DFT results

DFT (PBE) gives a (100)-oriented surface of scandium niobium boride ScNbB₂ (space group Pmn2₁, #31) (6.3 Å film) a work function Φ of 3.52 eV.
DFT (PBE) gives the (001) surface of C54 TiSi2 (space group Fddd) (8.5 Å film) a work function Φ of 3.71 eV. As measured, TiSi2 (Fddd) has a work function of 4.53 eV (photoemission in ultrahigh vacuum).
DFT (PBE) predicts that a (11-20)-oriented surface of Cu-Al compound CuAl₃ (space group R-3m, #166) (8.5 Å film) has a work function Φ of 3.99 eV.
hybrid DFT (HSE06) predicts that a (0001)-oriented surface of trigonal tellurium (13.9 Å film) has a work function Φ of 4.78 eV. Measurements on Te (A8, P3121) find a work function of 4.73 eV (thermionic).
DFT (r2SCAN) gives a (100)-oriented surface of D022 vanadium trialuminide (7.5 Å film) a work function Φ of 4.42 eV.
BLYP gives a (0001)-oriented surface of Ru-Ga compound Ru₃Ga (space group P6₃/mmc, #194) (6.5 Å film) a work function Φ of 4.27 eV.
DFT (PBE) predicts that a (111) film of Rh (about 9 Å thick) has a work function Φ of 5.14 eV.
DFT (LDA) gives a freestanding sheet of TiSnS₂Se₂ (space group Cm, #8) (2 layers) (remark: doubtful) a work function Φ of 5.98 eV.
DFT (PBEsol) predicts that tellurium-site phosphorus (next to 1 Hf and 2 Pt) in a sheet of HfPtSe₃Te (25% P) (remark: doubtful) has a work function Φ of 5.10 eV.
DFT (PBEsol) gives a (100)-oriented surface of Hg-In compound HgIn₂ (space group I4/mmm, #139) (8.6 Å film) a work function Φ of 4.06 eV.
DFT (PBEsol) gives the (110) surface of Rh3Te4 (space group C2/m) (7.6 Å film) a work function Φ of 4.73 eV.
DFT (PBE) gives a (100)-oriented surface of α-ThSi2-type lanthanum disilicide (4.3 Å film) a work function Φ of 2.92 eV.
DFT (LDA) gives a (11-20)-oriented surface of chromium iron telluride CrFeTe₂ (space group P-3m1, #164) (6.0 Å film) a work function Φ of 4.44 eV.
DFT (r2SCAN) predicts that Li substituting for Mn in a sheet of MnBr2 (25% Li) has a work function Φ of 6.53 eV.
DFT (PBEsol) predicts that a (11-20) film of AlAs (about 9 Å thick, with Sb for the outermost As) has a work function Φ of 4.91 eV.
DFT (PBE) predicts that a (100) film of Pt2GeSi (about 7 Å thick (on the ordered crystal's own axes), with Pb for the outermost Ge) has a work function Φ of 4.35 eV.
r2SCAN+D4 predicts that a (001)-oriented film of calcium monosilicide (CaSi) (about 10 Å thick, with Ba for the outermost Ca) has a work function Φ of 2.12 eV.
DFT (PBEsol) gives a (110)-oriented surface of titanium vanadium silicide TiVSi₄ (space group F222, #22) (4.0 Å film) a work function Φ of 4.03 eV.
PW91 gives a (001)-oriented surface of rock-salt indium arsenide (8.5 Å film) a work function Φ of 4.68 eV. In the lab, InAs (phase not stated) shows a work function of 4.5 eV (2e+17 carriers per cm³, 4 K, electron field emission).
RPBE predicts that a (001)-oriented surface of FeSi-type AuBe (7.0 Å film) has a work function Φ of 4.14 eV.
DFT (PBE) predicts that a (11-20)-oriented surface of hexagonal vanadium diboride (4.5 Å film) has a work function Φ of 5.37 eV. Experimentally, VB2 (P6/mmm) has a work function of 3.88 eV.
DFT (PBEsol) predicts that a (110)-oriented film of PdAsSe (about 9 Å thick) has a work function Φ of 5.08 eV.
DFT (PBE) predicts that a (010)-oriented surface of zirconium platinum germanide ZrPtGe₂ (space group Pmn2₁, #31) (12.4 Å film) has a work function Φ of 3.73 eV.
RPBE gives a (11-20)-oriented surface of ordered FeTe₀.₅Se₀.₅ (space group R-3m, #166) (7.3 Å film) (remark: doubtful) a work function Φ of 4.24 eV.
DFT (PBE) gives the (10-10) surface of Hf2ZrC3 (space group P-3m1) (8.6 Å film) a work function Φ of 3.88 eV.
optB86b-vdW predicts that the (111) surface of AgSn2 (space group Fm-3m) (7.9 Å film) has a work function Φ of 4.22 eV.
DFT (LDA) gives the (110) surface of FeCoB (space group Fmmm) (5.3 Å film) a work function Φ of 4.59 eV.
DFT (r2SCAN) predicts that the (100) surface of CaC2-type LuC2 (space group I4/mmm) (3.5 Å film) has a work function Φ of 3.73 eV.
DFT (PBEsol) predicts that a (11-20)-oriented surface of ordered Ta₀.₅Nb₀.₅C (space group P-6m2, #187) (9.1 Å film) has a work function Φ of 3.98 eV.
DFT (PBEsol) predicts that a (100)-oriented surface of Lu-Pd-In compound Lu₂Pd₂In (space group P4/mbm, #127) (3.8 Å film) has a work function Φ of 3.34 eV.
DFT (LDA) gives a neutral bismuth-on-selenium antisite in a sheet of BiSbSeTe₂ (20-atom cell) (remark: doubtful) a work function Φ of 5.18 eV.
DFT (r2SCAN) gives a (001)-oriented surface of Ti-Au compound TiAu₂ (space group I4/mmm, #139) (12.7 Å film) (remark: doubtful) a work function Φ of 5.08 eV.